DFT results

hcp argon (#194) was studied in HSE06+D3 (remark: doubtful: two programs disagree under rVV10), where its cell parameter along the c axis equals 6.398 Å. In experiments on it, a = 3.76, c = 6.141 Å (β, hP2, below 83.8 K).
Within HSE06+D3, ScAl3S4F4 (#156) (remark: doubtful: two programs disagree under rVV10) is found to have a cell parameter along the c axis of 5.173 Å and a d_avg (Sc site to first-shell neighbours) of 1.823 Å.
NaP3 (#12) was studied in PBEsol (remark: doubtful), where its cell parameter along the c axis equals 5.942 Å and its conventional unit-cell parameter β equals 112.3 degrees.
Within PBEsol, Fe5Pt2PdNi2 (#123) ((100)-plane biaxial strain: +1.2%) is found to have a cell parameter along the c axis of 18.21 Å, a theoretical density of 11.79 g/cm^3, an average distance from each atom to its closest neighbor of 2.542 Å, a min. Fe–1NN distance of 2.498 Å, a longest Fe bond length in the first coordination shell of 2.672 Å and an εzz (z normal to the (100) plane) of -0.731 %.
Within HSE06+D3, CO2-III (Cmce) is found to have a cell parameter along the c axis of 6.561 Å, a theoretical density of 1.605 g/cm^3, an average distance from each atom to its closest neighbor of 1.162 Å, a min. O–1NN distance of 1.162 Å and a longest O bond length in the first coordination shell of 1.162 Å. In experiments on CO2 (solid, Pa-3), the density is 1530 kg/m³ (194 K).
K2TeBrCl5 (I4mm) (-1.2% uniaxial strain along [100]) was studied in r²SCAN, where its cell parameter along the c axis equals 10.46 Å, its theoretical density equals 2.839 g/cm^3, its average distance from each atom to its closest neighbor equals 2.790 Å, its min. Br–1NN distance equals 2.694 Å, its longest Br bond length in the first coordination shell equals 2.694 Å and its avg. transverse strain εT equals 0.334 %.
Within r²SCAN, Ir2AgZn5 (I4/mmm) (+1% uniaxial strain along [100]) is found to have a cell parameter along the c axis of 7.349 Å, a theoretical density of 12.06 g/cm^3, an average distance from each atom to its closest neighbor of 2.686 Å, a min. Ir–1NN distance of 2.686 Å, a longest Ir bond length in the first coordination shell of 2.783 Å and an avg. transverse strain εT of -0.348 %.
MgTe (magnesium telluride) (#164) was studied in rev-vdW-DF2 (remark: doubtful), where its cell parameter along the c axis equals 7.026 Å.
Fe2Ni7 (#189) ((10-10)-plane biaxial strain: +1.2%) was studied in r²SCAN, where its cell parameter along the c axis equals 2.476 Å, its theoretical density equals 8.754 g/cm^3, its average distance from each atom to its closest neighbor equals 2.391 Å, its min. Fe–1NN distance equals 2.356 Å, its longest Fe bond length in the first coordination shell equals 2.528 Å and its εzz (z normal to the (10-10) plane) equals -0.950 %.
Within PBEsol, C38-type manganese aluminum germanide (uniaxial strain ∥ [100]: -0.5%) is found to have a cell parameter along the c axis of 5.830 Å, a theoretical density of 5.958 g/cm^3, an average distance from each atom to its closest neighbor of 2.503 Å, a min. Ge–1NN distance of 2.494 Å, a longest Ge bond length in the first coordination shell of 2.721 Å and an avg. transverse strain εT of 0.179 %. When unstrained MnAlGe (P4/nmm) is measured, a = 3.914, c = 5.933 Å (diffraction). When unstrained MnAlGe (tetragonal, P4/nmm) is measured, the density is 5.65 g/cm³.
TiMoTaO6 (#163) (uniaxial strain ∥ [11-20]: +1.5%) was studied in r²SCAN, where its cell parameter along the c axis equals 8.847 Å, its theoretical density equals 6.860 g/cm^3, its average distance from each atom to its closest neighbor equals 1.994 Å, its min. Ta–1NN distance equals 1.988 Å, its longest Ta bond length in the first coordination shell equals 1.998 Å and its avg. transverse strain εT equals -0.537 %.
Within r²SCAN, Pd4Ni (R-3m) (no spin) (remark: doubtful: two programs disagree under PBEsol) is found to have a cell parameter along the c axis of 32.58 Å.
Within HSE06+D3, CSe2 (carbon diselenide) (#136) (remark: doubtful: two programs disagree under rVV10) is found to have a cell parameter along the c axis of 6.361 Å.
Within r2SCAN+D3(BJ), HfVSe2Te2 (#156) (remark: doubtful) is found to have a cell parameter along the c axis of 25.53 Å.
Ni3C (P6322) (+1.5% biaxial strain in the (10-10) plane) was studied in r²SCAN, where its cell parameter along the c axis equals 4.343 Å, its theoretical density equals 8.066 g/cm^3, its average distance from each atom to its closest neighbor equals 1.873 Å, its min. C–1NN distance equals 1.873 Å, its longest C bond length in the first coordination shell equals 1.887 Å and its εzz (z normal to the (10-10) plane) equals -1.632 %. In experiments on unstrained Ni3C (R-3c), the density is 7.96 g/cm³ (pycnometer).
Within HSE06+D3, gamma-nitrogen (1 GPa) is found to have a cell parameter along the c axis of 5.078 Å, a theoretical density of 1.287 g/cm^3 and an average distance from each atom to its closest neighbor of 1.101 Å. In experiments on N2 (solid) at ambient pressure, the density is 1.026 g/cm³ (21 K).
Ti4Ru5Al (#123) (uniaxial strain ∥ [100]: -2.4%) was studied in r²SCAN, where its cell parameter along the c axis equals 15.30 Å, its theoretical density equals 8.561 g/cm^3, its average distance from each atom to its closest neighbor equals 2.611 Å, its min. Ru–1NN distance equals 2.588 Å, its longest Ru bond length in the first coordination shell equals 2.682 Å and its avg. transverse strain εT equals 0.519 %.
Within HSE06, Zn6STe5 (#156) ((10-10)-plane biaxial strain: -3%) is found to have a cell parameter along the c axis of 20.33 Å, a theoretical density of 5.555 g/cm^3, an average distance from each atom to its closest neighbor of 2.543 Å, a min. Zn–1NN distance of 2.316 Å, a longest Zn bond length in the first coordination shell of 2.630 Å and an εzz (z normal to the (10-10) plane) of 2.520 %.
Within PBEsol, PuB2C (#166) ((10-10)-plane biaxial strain: +1.5%) is found to have a cell parameter along the c axis of 10.77 Å, a theoretical density of 10.34 g/cm^3, an average distance from each atom to its closest neighbor of 1.741 Å, a min. B–1NN distance of 1.486 Å, a longest B bond length in the first coordination shell of 1.499 Å and an εzz (z normal to the (10-10) plane) of -0.573 %. In the lab, unstrained PuB2C (ThB2C-type rhombohedral, R-3m) shows a = 6.509, c = 10.818 Å (single crystal, 295 K, hexagonal setting, single-crystal X-ray diffraction).
Within HSE06, ordered Si0.3Ge0.7 (#119) (uniaxial strain ∥ [100]: +0.8%) is found to have a cell parameter along the c axis of 27.86 Å, a theoretical density of 4.470 g/cm^3, an average distance from each atom to its closest neighbor of 2.419 Å, a min. Si–1NN distance of 2.380 Å, a longest Si bond length in the first coordination shell of 2.417 Å and an avg. transverse strain εT of -0.155 %.
Within r²SCAN, Ta4Mo3 (I4/mmm) (-1% uniaxial strain along [100]) is found to have a cell parameter along the c axis of 22.73 Å, a theoretical density of 14.26 g/cm^3, an average distance from each atom to its closest neighbor of 2.772 Å, a min. Mo–1NN distance of 2.760 Å, a longest Mo bond length in the first coordination shell of 2.798 Å and an avg. transverse strain εT of 0.347 %.
Within r²SCAN, InGa2 (#139) (uniaxial strain ∥ [100]: +1%) is found to have a cell parameter along the c axis of 12.56 Å, a theoretical density of 6.762 g/cm^3, an average distance from each atom to its closest neighbor of 2.951 Å, a min. In–1NN distance of 3.133 Å and a longest In bond length in the first coordination shell of 3.172 Å.
Sc4CoCu2Ga (R-3m) (-2.4% biaxial strain in the (10-10) plane) was studied in r²SCAN, where its cell parameter along the c axis equals 21.83 Å, its theoretical density equals 5.508 g/cm^3, its average distance from each atom to its closest neighbor equals 2.670 Å, its min. Ga–1NN distance equals 2.832 Å, its longest Ga bond length in the first coordination shell equals 3.278 Å and its εzz (z normal to the (10-10) plane) equals 2.293 %.
MgAl2PbO6 (P-3m1) was studied in r2SCAN+D3(BJ) (remark: doubtful: two programs disagree under rev-vdW-DF2), where its cell parameter along the c axis equals 13.20 Å.
Within r²SCAN, Ti9Al3C2N (P-3m1) (-2.4% biaxial strain in the (10-10) plane) is found to have a cell parameter along the c axis of 7.020 Å, a theoretical density of 4.369 g/cm^3, an average distance from each atom to its closest neighbor of 2.213 Å, a min. N–1NN distance of 2.030 Å, a longest N bond length in the first coordination shell of 2.079 Å and an εzz (z normal to the (10-10) plane) of 2.147 %.
Within HSE06, BaPbAl4S8 (P422) (+3% biaxial strain in the (100) plane) is found to have a cell parameter along the c axis of 6.086 Å, a theoretical density of 3.305 g/cm^3, an average distance from each atom to its closest neighbor of 2.397 Å, a min. Al–1NN distance of 2.260 Å, a longest Al bond length in the first coordination shell of 2.291 Å and an εzz (z normal to the (100) plane) of -1.881 %.
ZrNi2Si2 (I4/mmm) (-2% biaxial strain in the (100) plane) was studied in r²SCAN, where its cell parameter along the c axis equals 9.449 Å, its theoretical density equals 6.632 g/cm^3, its average distance from each atom to its closest neighbor equals 2.356 Å, its min. Si–1NN distance equals 2.223 Å, its longest Si bond length in the first coordination shell equals 2.294 Å and its εzz (z normal to the (100) plane) equals 1.793 %. In experiments on unstrained ZrNi2Si2 (I4/mmm), a = 3.75, c = 9.68 Å (diffraction).
Within r²SCAN, Bi2Si3O9 (#176) ((10-10)-plane biaxial strain: -1.5%) is found to have a cell parameter along the c axis of 9.373 Å, a theoretical density of 5.707 g/cm^3, an average distance from each atom to its closest neighbor of 1.691 Å, a min. Bi–1NN distance of 2.148 Å, a longest Bi bond length in the first coordination shell of 2.164 Å and an εzz (z normal to the (10-10) plane) of 0.671 %.
ZnSeO4 (zinc selenate) (#88) (uniaxial strain ∥ [100]: +0.75%) was studied in r2SCAN+D3(BJ) (remark: doubtful: two programs disagree under rev-vdW-DF2), where its cell parameter along the c axis equals 13.47 Å.
Within HSE06, In2Al4P5Sb (#156) ((10-10)-plane biaxial strain: +0.5%) is found to have a cell parameter along the c axis of 19.97 Å, a theoretical density of 3.594 g/cm^3, an average distance from each atom to its closest neighbor of 2.426 Å, a min. P–1NN distance of 2.363 Å, a longest P bond length in the first coordination shell of 2.549 Å and an εzz (z normal to the (10-10) plane) of -0.340 %.
Y2C electride (R-3m) (-0.75% biaxial strain in the (10-10) plane) was studied in r²SCAN, where its cell parameter along the c axis equals 18.22 Å, its theoretical density equals 4.591 g/cm^3, its average distance from each atom to its closest neighbor equals 2.478 Å, its min. C–1NN distance equals 2.478 Å, its longest C bond length in the first coordination shell equals 2.491 Å and its εzz (z normal to the (10-10) plane) equals 0.349 %. As measured, unstrained Y2C (CdCl2 type, rhombohedral, R-3m) has c = 17.96 Å.
Within r²SCAN, IrPtAg2Al4 (#99) (uniaxial strain ∥ [100]: -1.5%) is found to have a cell parameter along the c axis of 14.39 Å, a theoretical density of 9.794 g/cm^3, an average distance from each atom to its closest neighbor of 2.686 Å, a min. Al–1NN distance of 2.580 Å, a longest Al bond length in the first coordination shell of 3.173 Å and an avg. transverse strain εT of 0.562 %.